Calculated properties

Q: What does r²SCAN+rVV10 give for Y2MgO2Se2 in R-3m?
A: The volume is 18.0 Å³ per atom.

Experiment gives Ba2InSbSe5 (Cmc21) a volume of 29.56 Å³/atom (153 K, diffraction).
Task: estimate the r²SCAN+rVV10 result for Ba₂InSbSe₅ in Cmc2₁.
Answer: volume 30.0 Å³ per atom